Simulation summary

| compound | symmetry | case | theory | remark | result | experiment |
|---|---|---|---|---|---|---|
| orthorhombic Zn₂C | Pnnm | - | PBEsol | - | volume 12 Å³/atom | - |
| tetragonal ordered Ta₀.₅Nb₀.₅Cl₄ | P422 | - | PBEsol | doubtful | lattice constant a 7.032 Å | - |
| tetragonal InAl₂YN₄ | I4̄m2 | - | PBEsol | without LO-TO splitting | highest zone-center phonon frequency 667 cm-1 | - |
| orthorhombic NiCoSi₂ | Pmm2 | - | r2SCAN | - | density of states within about 0.2 eV of the Fermi level 0.240 states/eV per atom; mean Fermi velocity 5.252 10⁵ m/s; spin polarisation near the Fermi level -27.55 %; largest spin moment on one atom 0.538 μB | - |
| monoclinic PtHfSe₄ | P2/m | biaxial ε∥ = +0.5%, (100) plane | LDA | doubtful: the gap is so narrow that the bands may be crossed or inverted | theoretical band gap 0.1 eV | - |
| hexagonal AlTi | P6̄m2 | biaxial ε∥ = -0.8%, (112̄0) plane | PET-OMat-S (machine-learned potential) | - | energy relative to the unstrained cell 1.583 meV/atom; mean in-plane stress, positive in tension -1.613 GPa | - |
| orthorhombic Al₂In₄B₂Sb₃As₅ | Amm2 | - | SCAN | doubtful: it includes the strain energy of another functional's geometry | formation energy -0.1 eV/atom | - |
| hexagonal La₂O₃ | P3̄m1 | biaxial ε∥ = -4.5%, (112̄0) plane | PBEsol | - | strain normal to the (11-20) plane 4.893 % | - |
| orthorhombic TaAlO₄ | Cmmm | - | PBE | - | bulk modulus 211 GPa | - |
| SbBiSe₂Te | - | sheet | MS2 | doubtful | ionization energy 5.2 eV | - |
| Cd2AsCl | R-3m | - | PBE | - | volume 25 Å³/atom | - |
| YSc2AlN4 | I4/mmm | - | PBE | - | lattice constant a 4.616 Å; lattice constant c 8.837 Å; density 4.617 g/cm³; mean distance to the nearest neighbour 2.155 Å | - |
| monoclinic InCu₂ScO₄ | P2/m | biaxial ε∥ = +0.5%, (001) plane | mBJ | - | mean electron effective mass 0.72 m_e | - |
| tetragonal BiNaF₂Cl₂ | P4mm | - | PBE | doubtful | hole mass (harmonic mean over directions) 4.142 m_e | - |
| GaAl2AsSb2 | P3m1 | -2.25% biaxial strain in the (0001) plane | LDA | - | volume 25 Å³/atom | - |
| Cd3TeO6 | P21/c | +2% biaxial strain in the (001) plane | PBEsol | - | theoretical smallest direct gap 0.414 eV | - |
| K2NiF4-type RuSr₂O₄ | - | biaxial ε∥ = -0.75%, (001) plane | PBEsol | - | lattice constant a 3.804 Å; lattice constant c 12.77 Å; density 6.114 g/cm³; mean distance to the nearest neighbour 2.100 Å; shortest distance from Ru to its first shell of neighbours 1.902 Å; longest distance from Ru to its first shell of neighbours 2.072 Å | unstrained RuSr2O4 (K2NiF4 type, I4/mmm): a = 3.87, c = 12.74 Å, density = 5.911 g/cm³ |
| Ta4Nb3C7 | R3m | +1% biaxial strain in the (0001) plane | PET-OMat-S (machine-learned potential) | - | energy relative to the unstrained cell 3.432 meV/atom; mean in-plane stress, positive in tension 4.845 GPa | - |
| SnMoS4 | P-6m2 | - | vdW-DF-C09 | doubtful: the cell is unstable against strain in DFT | bulk modulus 56 GPa | - |
| cubic perovskite RuSrO₃ | - | under 10 GPa | MACE-MPA-0 (machine-learned potential) | - | volume 12 Å³/atom | RuSrO3 (Pnma) at ambient pressure: volume = 12.08 Å³/atom (diffraction) |
| tetragonal Ga₂Ni₂N | P4/mmm | - | PBEsol | - | lowest optical phonon at the zone centre (negative if imaginary) -246.9 cm⁻¹ | - |
| orthorhombic Cs₂S₃ | Cmc2₁ | - | PBEsol | - | volume 33 Å³/atom | volume = 34.21 Å³/atom (diffraction) |
| monoclinic PtNiPd₂Ge₄ | Pm | biaxial ε∥ = -2.4%, (001) plane | PBEsol | - | volume 15 Å³/atom | - |
| monoclinic ScLuSi₂O₇ | C2 | biaxial ε∥ = -1.5%, (001) plane | MACE-MPA-0 (machine-learned potential) | - | volume 12 Å³/atom | - |